Computed values

| Formula | Space group | Case | Functional | Remark | Result | observed |
|---|---|---|---|---|---|---|
| Ru₂Co₂Cu₂AlGa | P4mm | superlattice with a 1 + 1 repeat | PBEsol | - | density 9.338 g/cm^3; mean NN distance 2.478 Å; lattice parameter along the a axis 2.920 Å; cell parameter along the c axis 11.34 Å; mean Al–neighbor distance (14 nearest neighbors) 2.675 Å; mean Ga–neighbor distance (14 nearest neighbors) 2.675 Å | - |
| CaAg₂Ge₂ | I4/mmm | - | r2SCAN | - | density 6.539 g/cm^3; mean NN distance 2.674 Å; lattice parameter along the a axis 4.317 Å; cell parameter along the c axis 10.93 Å; mean Ca–neighbor distance (16 nearest neighbors) 3.381 Å | a = 4.33, c = 10.93 Å (diffraction) |
| Au₆CuPdIn₂ | P3m1 | superlattice with a 2 + 2 repeat | r2SCAN | - | density 13.43 g/cm^3; mean NN distance 2.687 Å; lattice parameter along the a axis 4.496 Å; cell parameter along the c axis 22.34 Å; mean Cu–neighbor distance (11 nearest neighbors) 2.931 Å; mean Pd–neighbor distance (11 nearest neighbors) 2.978 Å | - |
| MnPd₂Pt₂Ni₃ | P4/nmm | superlattice with a 2 + 2 repeat | PBEsol | - | density 13.32 g/cm^3; mean NN distance 2.601 Å; lattice parameter along the a axis 3.789 Å; cell parameter along the c axis 14.48 Å; mean Pt–neighbor distance (12 nearest neighbors) 2.643 Å; mean Pd–neighbor distance (12 nearest neighbors) 2.637 Å | - |
| CsRbH₂Te₂ | Pm | superlattice with a 1 + 1 repeat | HSE06 | - | density 3.397 g/cm^3; mean NN distance 2.242 Å; lattice parameter along the a axis 5.132 Å; cell parameter along the b axis 5.916 Å; cell parameter along the c axis 7.827 Å; conventional unit-cell parameter β 102.0 degrees | - |
| HfTiBr3Cl3 | P31m | 3 + 3 superlattice | r2SCAN+D3(BJ) | - | density 4.313 g/cm^3; mean NN distance 2.525 Å; lattice parameter along the a axis 6.513 Å; cell parameter along the c axis 18.00 Å; mean Br–neighbor distance (2 nearest neighbors) 2.616 Å; mean Cl–neighbor distance (2 nearest neighbors) 2.464 Å | - |
| HfNbSeSTe₂ | P3m1 | superlattice with a 1 + 1 repeat | r2SCAN+rVV10 | - | density 6.951 g/cm^3; mean NN distance 2.663 Å; lattice parameter along the a axis 3.684 Å; cell parameter along the c axis 12.96 Å; mean S–neighbor distance (3 nearest neighbors) 2.510 Å; mean Se–neighbor distance (3 nearest neighbors) 2.633 Å | - |
| SnPbBiSbO₄Cl₂ | Amm2 | superlattice with a 1 + 1 repeat | r2SCAN | - | density 6.854 g/cm^3; mean NN distance 2.379 Å; lattice parameter along the a axis 5.491 Å; cell parameter along the b axis 5.545 Å; cell parameter along the c axis 12.60 Å; mean Sb–neighbor distance (4 nearest neighbors) 2.111 Å | - |
| Y2SiGe | C2/m | 2 + 2 superlattice | r2SCAN | - | density 5.212 g/cm^3; mean NN distance 2.749 Å; lattice parameter along the a axis 10.64 Å; cell parameter along the b axis 4.287 Å; cell parameter along the c axis 7.782 Å; conventional unit-cell parameter β 90.05 degrees | - |
| RhPtAg | P2/c | superlattice with a 2 + 2 repeat | r2SCAN | - | density 14.69 g/cm^3; mean NN distance 2.704 Å; lattice parameter along the a axis 6.975 Å; cell parameter along the b axis 5.511 Å; cell parameter along the c axis 4.775 Å; conventional unit-cell parameter β 90.03 degrees | - |
| VPt₂Ga | P6₃/mmc | - | PBEsol | - | density 13.85 g/cm^3; mean NN distance 2.568 Å; lattice parameter along the a axis 4.189 Å; cell parameter along the c axis 8.057 Å; mean V–neighbor distance (14 nearest neighbors) 2.916 Å | - |
| Al₂PBi | R-3m | - | r2SCAN | - | density 5.890 g/cm^3; mean NN distance 2.657 Å; lattice parameter along the a axis 3.734 Å; cell parameter along the c axis 20.58 Å; mean Bi–neighbor distance (6 nearest neighbors) 2.997 Å | - |
| Cu3Au-type SnNi₃ | - | - | PBEsol | - | density 9.837 g/cm^3; mean NN distance 2.601 Å; lattice parameter along the a axis 3.678 Å; mean Sn–neighbor distance (12 nearest neighbors) 2.601 Å | a = 3.734 Å (single crystal, single-crystal X-ray diffraction) |
| MnCoFe₂ | P4/mmm | superlattice with a 4 + 4 repeat | PBEsol | - | density 8.654 g/cm^3; mean NN distance 2.409 Å; lattice parameter along the a axis 2.784 Å; cell parameter along the c axis 22.33 Å; mean Co–neighbor distance (8 nearest neighbors) 2.420 Å; mean Mn–neighbor distance (8 nearest neighbors) 2.407 Å | - |
| LaAlY₂Ag₄ | P4/mmm | superlattice with a 1 + 1 repeat | r2SCAN | - | density 7.133 g/cm^3; mean NN distance 3.031 Å; lattice parameter along the a axis 4.826 Å; cell parameter along the c axis 7.748 Å; mean La–neighbor distance (8 nearest neighbors) 3.235 Å; mean Al–neighbor distance (8 nearest neighbors) 2.963 Å | - |
| Ba₂Sr₃Pt | Immm | - | r2SCAN | - | density 3.994 g/cm^3; mean NN distance 3.485 Å; lattice parameter along the a axis 4.481 Å; cell parameter along the b axis 6.001 Å; cell parameter along the c axis 22.65 Å; mean Pt–neighbor distance (6 nearest neighbors) 3.011 Å | - |
| VMoC₂ | P3m1 | superlattice with a 4 + 4 repeat | PBEsol | - | density 7.330 g/cm^3; mean NN distance 2.130 Å; lattice parameter along the a axis 2.870 Å; cell parameter along the c axis 21.72 Å; mean Mo–neighbor distance (6 nearest neighbors) 2.180 Å; mean V–neighbor distance (6 nearest neighbors) 2.105 Å | - |
| TaN | P63/mmc | - | r2SCAN | - | density 15.28 g/cm^3; mean NN distance 2.209 Å; lattice parameter along the a axis 2.948 Å; cell parameter along the c axis 5.630 Å; mean Ta–neighbor distance (6 nearest neighbors) 2.209 Å | a = 3.048, c = 4.918 Å (diffraction); TaN (phase not stated): density 13800 kg/m³ |
| Mn₂Mo₂Fe | P4/m | superlattice with a 1 + 1 repeat | PBEsol | - | density 9.407 g/cm^3; mean NN distance 2.521 Å; lattice parameter along the a axis 6.495 Å; cell parameter along the c axis 2.993 Å; mean Mo–neighbor distance (8 nearest neighbors) 2.548 Å; mean Mn–neighbor distance (8 nearest neighbors) 2.534 Å | - |
| ordered Mg₀.₅Cd₀.₅Te | Pmmm | superlattice with a 3 + 3 repeat | r2SCAN | - | density 5.960 g/cm^3; mean NN distance 2.988 Å; lattice parameter along the a axis 4.261 Å; cell parameter along the b axis 6.010 Å; cell parameter along the c axis 12.79 Å; mean Cd–neighbor distance (6 nearest neighbors) 3.033 Å | - |
| ScInTeSe | Pc | superlattice with a 2 + 2 repeat | PBEsol | - | density 5.691 g/cm^3; mean NN distance 2.856 Å; lattice parameter along the a axis 8.217 Å; cell parameter along the b axis 7.918 Å; cell parameter along the c axis 6.833 Å; conventional unit-cell parameter β 105.9 degrees | - |
| LaCeCu₂Si₂ | P-3m1 | superlattice with a 1 + 1 repeat | PBEsol | - | density 6.455 g/cm^3; mean NN distance 2.630 Å; lattice parameter along the a axis 4.136 Å; cell parameter along the c axis 8.029 Å; mean Ce–neighbor distance (12 nearest neighbors) 3.049 Å; mean La–neighbor distance (12 nearest neighbors) 3.192 Å | - |
| Hg₂BiSbAs₂ | Pc | superlattice with a 2 + 2 repeat | PBEsol | - | density 9.067 g/cm^3; mean NN distance 2.831 Å; lattice parameter along the a axis 6.374 Å; cell parameter along the b axis 7.901 Å; cell parameter along the c axis 6.859 Å; conventional unit-cell parameter β 110.8 degrees | - |
| PdB | Pnma | - | PBEsol | - | density 9.563 g/cm^3; mean NN distance 2.025 Å; lattice parameter along the a axis 6.165 Å; cell parameter along the b axis 3.095 Å; cell parameter along the c axis 4.267 Å; mean Pd–neighbor distance (7 nearest neighbors) 2.357 Å | - |
| GdDyH₆ | P-6m2 | superlattice with a 1 + 1 repeat | PBEsol | - | density 7.158 g/cm^3; mean NN distance 2.067 Å; lattice parameter along the a axis 3.650 Å; cell parameter along the c axis 6.551 Å; mean Gd–neighbor distance (11 nearest neighbors) 2.266 Å; mean Dy–neighbor distance (11 nearest neighbors) 2.257 Å | - |
| Zn₂SnGeAs₄ | Pc | superlattice with a 2 + 2 repeat | HSE06 | doubtful: a label or description may not fit the structure that was computed | density 5.355 g/cm^3; mean NN distance 2.469 Å; lattice parameter along the a axis 7.063 Å; cell parameter along the b axis 8.191 Å; cell parameter along the c axis 7.055 Å; conventional unit-cell parameter β 109.1 degrees | - |
| In₂Al₂PNSb₂ | Pmm2 | superlattice with a 1 + 1 repeat | r2SCAN | - | density 4.980 g/cm^3; mean NN distance 2.403 Å; lattice parameter along the a axis 3.932 Å; cell parameter along the b axis 4.170 Å; cell parameter along the c axis 11.63 Å; mean P–neighbor distance (4 nearest neighbors) 2.481 Å | - |
| Ta3Nb3GaPt | R3 | 1 + 1 superlattice | r2SCAN | - | density 13.07 g/cm^3; mean NN distance 2.640 Å; lattice parameter along the a axis 7.309 Å; cell parameter along the c axis 8.950 Å; mean Nb–neighbor distance (14 nearest neighbors) 3.004 Å; mean Ta–neighbor distance (14 nearest neighbors) 3.002 Å | - |
| Fe₂CoNi₂Ir₇ | Cmm2 | superlattice with a 2 + 2 repeat | PBEsol | - | density 17.81 g/cm^3; mean NN distance 2.550 Å; lattice parameter along the a axis 5.250 Å; cell parameter along the b axis 15.65 Å; cell parameter along the c axis 7.412 Å; mean Fe–neighbor distance (12 nearest neighbors) 2.596 Å | - |
| W2RhAg | P4/mmm | - | r2SCAN | - | density 15.61 g/cm^3; mean NN distance 2.721 Å; lattice parameter along the a axis 3.849 Å; cell parameter along the c axis 4.153 Å; mean Rh–neighbor distance (12 nearest neighbors) 2.795 Å | - |
| Re₂AlGaSi₂ | P2₁/m | superlattice with a 2 + 2 repeat | r2SCAN | - | density 10.73 g/cm^3; mean NN distance 2.565 Å; lattice parameter along the a axis 6.364 Å; cell parameter along the b axis 3.182 Å; cell parameter along the c axis 8.030 Å; conventional unit-cell parameter β 90.10 degrees | - |
| tin(II) oxide | Pbcm | - | r2SCAN+rVV10 | - | density 6.321 g/cm^3; mean NN distance 2.133 Å; lattice parameter along the a axis 5.844 Å; cell parameter along the b axis 5.482 Å; cell parameter along the c axis 4.419 Å; mean Sn–neighbor distance (4 nearest neighbors) 2.250 Å | SnO (P4/nmm): density 6.4465 g/cm³ (273 K, specific gravity, calcined at 300 C) |